When Mo0.5W0.5Se2 (monolayer, P63/mmc) is measured, the optical gap is 1.57 eV (monolayer, 300 K, photoluminescence). Mo1 Se4 W1 (P-3m1, #164) (biaxial ε<sub>∥</sub> = +3%, (0001) plane) was studied in HSE06@PBE, where its theoretical band-gap energy equals 1.12 eV.
Within DFT-HSE06, Se4 Ti1 Zr1 (P2/c, #13) (remark: doubtful: the step to a band edge, which was taken from another method's bands, may not hold here) is found to have a theoretical band-gap energy of 0.00 eV.
BaSrMgTeO6 (F-43m) was studied in HSE06@PBE, where its theoretical band-gap energy equals 4.03 eV.
In the lab, Mo1 S2 Se2 W1 (alloy, P63/mmc) shows an optical gap of 1.74 eV (nanostructure, UV-Vis absorbance). Mo1 S2 Se2 W1 (P-6m2, #187) was studied in DFT-HSE06, where its theoretical band-gap energy equals 1.32 eV.